## SbNbSe₄ in P2/m
PBE+D3(BJ) results
mean interlayer spacing ⟨d⟩: 5.810 Å

## MnCoP in P6̄2m
PET-OMat-S (machine-learned potential) results
V/N: 11.3 A^3/atom
measured: MnCoP (Pnma): volume = 11.68 Å³/atom (diffraction)

## Ti2HgSn in Pmmm
PBEsol results
mean density of states in a window of roughly ±0.2 eV centred on E_F: 0.795 states/eV per atom
Fermi-surface average of v_F: 2.909 10⁵ m/s

## Nb in Im3̄m, (110) surface, 9.2 Å film
PBEsol results
surface energy σ: 2.29 J/m^2
measured: Nb (Im-3m): mean surface energy = 2.1 J/m² (high temperature, near melting point)

## NaLiCdSiO4 in Pmm2
PBE results
calculated bandgap: 0.46 eV

## GaAl3O6 in R3, Zn substituting for Al (site 1 of 3), 1 in 12
PBEsol results
lattice parameter a: 4.853 Å
cell parameter along the c axis: 13.16 Å
mean dopant–neighbour distance over the 6 closest atoms: 2.044 Å
change in average atomic volume: 1.189 %

## bcc Mo, (111) surface, 3.6 Å film
LDA results
mean density of states in a window of roughly ±0.2 eV centred on E_F: 1.838 states/eV per atom

## β-Si₃N₄, (0001) surface, 4.4 Å film
PET-OMAD-S+D3(BJ) (machine-learned potential) results
surface energy σ: 3.30 J/m^2
measured: Si3N4 (phase not stated): mean surface energy = 1.8 J/m² (clean powder surface)

## InSb, (100) film, about 12 Å thick, with As for the outermost Sb
PBEsol results
electron work function: 4.45 eV

## ordered GaTe₀.₅Se₀.₅ in P3m1, sheet, 2 layers
HSE06@PBE results
calculated bandgap: 1.63 eV
measured: GaTe0.5Se0.5 (alloy, monoclinic, C2/m): band gap = 1.8 eV (nanostructure, photoluminescence)

## AlVC2 in R3m, (11-20) surface, 4.9 Å film
PBEsol results
mean nearest-neighbour distance: 1.859 Å
film thickness t from the outermost nuclear positions: 3.285 Å
minimum atomic pair distance r_min: 1.775 Å

## Al2GaBAs4 in P-42m
GW (G₀W₀@PBE) results
calculated bandgap: 1.03 eV

## β-Ge₃N₄ in P6₃/m
HSE06@PBE results
calculated bandgap: 3.13 eV

## Cs₂SbCl₆ in I4₁/amd, neutral Cs vacancy (V_Cs), 36-atom cell, from the pure elements
PET-OMat-S (machine-learned potential) results
energy of formation: 3.80 eV

## PbMg₂S₃O₁₂ in P6₃/m, neutral H interstitial defect (Hᵢ), 36-atom cell
PBEsol results
calculated largest energy gap near the Fermi level: 2.867 eV
calculated energy gap between occupied and unoccupied states: 2.867 eV

## FeCoP₂S₆ in C2, sheet, 2 layers
rev-vdW-DF2 results
electron work function: 5.26 eV

## TiSnSe₄ in C2/m
LDA results
E_f: -0.68 eV per atom

## PdNiGe2 in Pmn21
PBEsol results
compression modulus: 144 GPa

## Ga₃AsN₂ in Cmc2₁, neutral As vacancy (V_As), 36-atom cell
r2SCAN results
calculated largest energy gap near the Fermi level: 1.386 eV
calculated energy gap between occupied and unoccupied states: 0.000 eV

## polar orthorhombic HfO₂ in Pca2₁
PBE results
remark: doubtful: it includes the strain energy of another functional's geometry
E_f: -3.42 eV per atom
measured: HfO2 (phase not stated): formation enthalpy = -1140 kJ/mol

## ScHfCo₂ in Fm3̄m, (110) surface, 4.4 Å film
PBE results
calculated bandgap: 0.00 eV

## ordered InSe₀.₅S₀.₅ in Pmn2₁
PET-OMat-S (machine-learned potential) results
compression modulus: 17 GPa

## Ag₈S₃O in F4̄3m
SevenNet-l3i5+D3(BJ) (machine-learned potential) results
V/N: 24.0 A^3/atom

## ordered Sn₀.₁₂₅Si₀.₈₇₅C in Cm, N atom occupying a C lattice site (N_C) (site 5 of 8), 12.5% N
LDA results
calculated largest energy gap near the Fermi level: 1.315 eV
calculated energy gap between occupied and unoccupied states: 0.000 eV